Calculated properties

According to RPA@r2SCAN, Hf2WIn (P4/mmm) has a formation enthalpy of -0.12 eV/atom.

According to MACE-MPA-0 (machine-learned potential), P2 S4 Ti1 Zr3 (Pm) (remark: doubtful: it includes the strain energy of another functional's geometry) has a formation enthalpy of -1.40 eV/atom.

According to HSE06, Ba1 Pt4 Zn1 (F-43m) has a formation enthalpy of -0.51 eV/atom.

According to vdW-DF-cx, SrCdIn (C2/m) has a formation enthalpy of -0.49 eV/atom.

At the MACE-MPA-0 (machine-learned potential) level, AuSn (P21/m) shows a formation enthalpy of -0.17 eV/atom. When AuSn (P63/mmc) is measured, the formation enthalpy is -30.5 kJ/mol, or -0.158 eV per atom (at 273 K, by metal solution calorimetry).

According to SOGGA11, CuBiHfS4 (Imma) (remark: doubtful: it includes the strain energy of another functional's geometry) has a formation enthalpy of -0.78 eV/atom.

At the mBEEF level, Mg3Y2Hf (P4/mmm) shows a formation enthalpy of 0.01 eV/atom.

At the PET-MAD-S 1.6 (machine-learned potential) level, Al5 Ge1 (Cmmm) shows a formation enthalpy of 0.10 eV/atom.

According to PET-OMat-S (machine-learned potential), Co1 Ru1 Ta6 (Pm-3) has a formation enthalpy of -0.15 eV/atom.

According to r2SCAN, Au1 Bi1 O8 W2 (I-4) has a formation enthalpy of -1.72 eV/atom.

According to HSE06, SrCu (R-3m) has a formation enthalpy of -0.09 eV/atom.

At the HSE06 level, Rh1 Ru1 Sc1 Zr1 (F-43m) shows a formation enthalpy of -1.03 eV/atom.